Computed values

According to TPSS, AuIrS2 (gold iridium sulfide) in R-3m, #166 has a theoretical lowest direct bandgap of 1.470 eV.
At the DD-r2SCANH+SOC level, NaAgCdSnS4 in I-4 (on the lattice of NaAgZnSnS4) shows a theoretical lowest direct bandgap of 2.670 eV.
At the revM06 level, RbLaTl2I6 (rubidium lanthanum thallium iodide) in R3, #146 (remark: doubtful: it relaxed to a cell whose proportions differ from the given one's by over 8%) shows a theoretical lowest direct bandgap of 5.757 eV.
At the HSE06+D3(BJ) level, P in Amm2, #38 (under biaxial strain of -1% in the (001) plane) shows a theoretical lowest direct bandgap of 1.736 eV. As measured, unstrained P (orthorhombic layered black phosphorus, Cmce) has a band gap of 0.3 eV (electrical measurements).